First-principles data

hexagonal DyPdZn intermetallic (P-62m), (11-20) face by DFT (r2SCAN) → surface energy 1.28 J/m^2
Ca2TmNbO6 (Imm2), (101) surface by DFT (r2SCAN) (remark: perhaps lowered by a distortion) → surface energy 0.93 J/m^2
cubic AuSbAs (P213) by r²SCAN+rVV10 → G-modulus 34 GPa, modulus of elasticity in tension 90 GPa
cubic bismuth magnesium oxide (BiMg2O4) (Fd-3m) by DFT (r2SCAN) → maximum local magnetic moment 0.17 μB, spontaneous magnetization 0.00 T, energy gain of the FM state over the most stable alternative spin configuration -7 meV per magnetic atom
Sc6FeSb2 (P-62m) by r²SCAN, with independent particles → imaginary part of the film's refractive index at 365 nm 2.20, film refractive index at 365 nm 2.55
Cd3ZnSe4 (I-42m) by hybrid DFT (HSE06) → E_f -0.78 eV atom⁻¹
monoclinic ordered CuAlSe1.5S0.5 (C2) by DFT (r2SCAN) → G-modulus 33 GPa, modulus of elasticity in tension 87 GPa
gray As by DFT-LDA → V/N 20.4 Å³ per atom; vs measured: volume = 21.52 Å³/atom (299 K, diffraction)
rhombohedral indium chromium oxide (In3CrO6) (R-3) by Boltzmann equation in r²SCAN → Wigner coherence term as a fraction of the total lattice thermal conductivity at room temperature (r2SCAN, Boltzmann transport) 3.01 %, ⟨Γ/ω⟩ (phonon BTE, r2SCAN, 300 K) 1.41 %
Sr2Mn2O5 (Pbam) by r²SCAN, with HSE06's ε∞ → maximum zone-center phonon frequency with LO-TO splitting 778 1/cm, birefringence Δn at zero frequency 0.203
tetragonal V2SiO5 (I41/amd) by Boltzmann equation in r²SCAN (remark: without scattering by spins) → highest-to-lowest directional ratio of lattice thermal conductivity κ_l at room temperature obtained by solving the BTE with r2SCAN force constants 2.09, κ_lat along the lowest-conductivity axis (T = 300 K, BTE, r²SCAN) 5.41 W/(m·K), average lattice thermal conductivity at room temperature (r2SCAN) 9.33 W/(m·K)
orthorhombic NbPt2 intermetallic (Immm) by DFT (r2SCAN) → net magnetization 0.00 μ_B/atom
rhombohedral GaGeSe (R-3m) by HSE06 with spin-orbit coupling where it matters, at 300 K → n-type DOS effective mass m_d* at the HSE06 level 0.12 mₑ
ullmannite-type BiIrTe, (100) face by DFT (r2SCAN) → IP 4.74 eV
Dy3P2Se (P-3m1) by DFT (r2SCAN) → V/N 23.1 Å³ per atom
monoclinic Bi(HSeO3)(SeO3) (Cc) by DFT (r2SCAN) → r2SCAN electronic dielectric constant 3.72
P4O3 (Pnma) by HSE06+D3 → net magnetization 0.00 μ_B/atom
chalcopyrite ZnGeAs2 (I-42d), temperature: 300 by DFT (r2SCAN) → lattice thermal conductivity κ_L in the c direction at room temperature from the phonon BTE with the r2SCAN functional 20.08 W/(m·K); vs measured: thermal conductivity = 11.3 W/(m K) (298 K)
orthorhombic ScBC (Cmcm) by DFT (r2SCAN) → ω_log (r2SCAN) 45.3 meV, r2SCAN-calculated λ × mean-squared phonon energy 1097 meV²
hexagonal scandium copper aluminum germanide (Sc3CuAl3Ge2) (P-62m) by DFT (r2SCAN) → G-modulus 67 GPa, modulus of elasticity in tension 165 GPa
ZrIr (Pm-3m) by G0W0 from r²SCAN → τ_e at 2 eV (G₀W₀) 3.9 fs, inelastic mean free path of electrons at 2 eV from one-shot GW 2.3 nm, inelastic mean free path of electrons at 5 eV from one-shot GW 0.8 nm, G0W0 hole lifetime at 2 eV 6.6 fs, hole IMFP at 2 eV (G0W0) 4.2 nm
LaBO3 (Pnma) by AMSET without the carriers' screening of phonons (r²SCAN's bands fitted to HSE06's, with spin-orbit coupling) → polar optical phonon (POP) fraction of intrinsic electron scattering at 600 K 95 %, n-type power factor anisotropy at 600 K (AMSET, best-axis peak over worst-axis value at the same doping) 8.7, AMSET power factor at 600 K and optimal electron doping along the most favourable axis 3.3 μW/(cm K²), n-type electrical conductivity from AMSET at a carrier density of 10¹⁹ cm⁻³ and T = 600 K 1 S/cm, electron mobility at n = 10¹⁹ cm⁻³ and 600 K (AMSET) 0.0 cm² V⁻¹ s⁻¹
tetragonal rubidium rhodium arsenide (RbRh2As2) (I4/mmm) by DFT (r2SCAN) → net magnetization 0.00 μ_B/atom
monoclinic Li4SrCa2Si2N6 (C2/m) by Boltzmann equation in the hybrid HSE06 → relative weight of the Wigner coherence term in κ_lat at room temperature (BTE with the HSE06 hybrid functional) 11.38 %, HSE06 Boltzmann-transport lattice thermal conductivity anisotropy (highest/lowest direction) at room temperature 1.28, κ_L along the lowest-κ direction at room temperature (HSE06, BTE) 3.44 W/(m·K), HSE06-BTE average phonon linewidth normalized by frequency at room temperature 2.15 %, average lattice thermal conductivity at room temperature (HSE06) 3.81 W/(m·K)